Calculations on orthorhombic Mn₃Ba₄O₁₀ (Cmce) with r²SCAN+U yield a density ρ of 6.08 g/cm³ and a signed distance to the hull of all other phases (positive above) of -10 meV/atom.

With DFT (r2SCAN), we obtain for MnPt5 (C2/m) (elements: metals) a lowest antisite pair formation energy of 0.07 eV.

With hybrid DFT (HSE06), we obtain for Ge2Te3 (P-31m) a theoretical energy band gap of 0.00 eV.

Calculations on trigonal Mg₂SCl₂ (P3̄m1) with r²SCAN+rVV10 yield a magnetic moment of 0.00 Bohr magnetons per atom.

With PET-MAD, we obtain for trigonal Ir₃Si₂ (P3̄m1) (temperature: 1600) a maximum minus minimum axial CTE (300–1600 K, uMLIP MD) of 2.3 ×10⁻⁶ K⁻¹.

Calculations on trigonal Nb₃SeI₃Cl₄ (P3m1) with rev-vdW-DF2 yield a density ρ of 5.01 g/cm³ and a signed distance to the hull of all other phases (positive above) of 33 meV/atom.

Calculations on La4Ti3O12 (R-3) with DFT (PBEsol) yield a shear modulus μ of 77 GPa and a Young's modulus E of 201 GPa.

With DFT (r2SCAN), we obtain for a (010) slab of orthorhombic KGe₂N₃ (Cmc2₁) a surface formation energy of 1.14 J/m².

With hybrid DFT (HSE06), we obtain for orthorhombic barium metasilicate (P2₁2₁2₁) a theoretical energy band gap of 6.35 eV.

With r²SCAN+rVV10, we obtain for a (110) slab of monoclinic Nb₃K₂Br₉ (C2/m) a surface formation energy of 0.23 J/m².

With DFT (r2SCAN), we obtain for hexagonal Ni₃Hf₂Si (P6₃/mmc) (remark: +1.33 eV and +0.94 eV on other faces) a ΔEad(COOH) − ΔEad(HCOO) from DFT with r²SCAN of 1.196 eV.

Calculations on cubic Al₁₂CdMg₁₆ (I4̄3m) with DFT (r2SCAN) yield a mean atomic volume of 19.8 Å³ per atom.

Calculations on CaSn3 (Pm-3m) with DFT (r2SCAN) yield a shear modulus μ of 26 GPa and a Young's modulus E of 67 GPa.

Calculations on orthorhombic Na₄P₂Se₆ (Cmce) with r²SCAN+rVV10 yield a ΔHf of -0.84 eV/atom.

Calculations on monoclinic ScCu₂O₄ (C2/c) with DFT (r2SCAN) yield a bulk modulus of 186 GPa.

With r²SCAN+rVV10, we obtain for orthorhombic ZnMg₄Se₅ (Cmc2₁) a ΔHf of -1.32 eV/atom.

With DFT (r2SCAN), we obtain for a (210) slab of orthorhombic Ni₁₀BaP₆ (Pnma) a DFT-r2SCAN adsorption energy of atomic hydrogen of -0.673 eV.

Calculations on monoclinic Ta₂Zn₃O₈ (C2/c) with hybrid DFT (HSE06) yield a theoretical energy band gap of 5.40 eV. Experiment gives it a band gap of 4.5 eV (powder, UV-Vis diffuse reflectance).

Calculations on hexagonal Co₁₇Zr₂ (P6₃/mmc) with DFT (r2SCAN) yield a magnetic moment of 1.44 Bohr magnetons per atom.

Calculations on monoclinic Cu₇Sb (P2₁/m) with DFT (r2SCAN) yield a bulk modulus of 130 GPa.

Calculations on the (201) surface of TaNbO5 (Pnma) with DFT (r2SCAN) yield an ionization potential (IP) of 7.40 eV.

Calculations on trigonal Ru₅RhCa₂₄O₃₆ (P3̄) with DFT (r2SCAN) yield a ΔHf of -2.68 eV/atom.

Calculations on tetragonal GaZnCuS₃ (I4̄2d) with r²SCAN+rVV10 yield a magnetic moment of 0.00 Bohr magnetons per atom.

Calculations on TmAuGa2 (Cmcm) with DFT (r2SCAN) (remark: 4f moments left out) yield a magnetic moment of 0.00 Bohr magnetons per atom.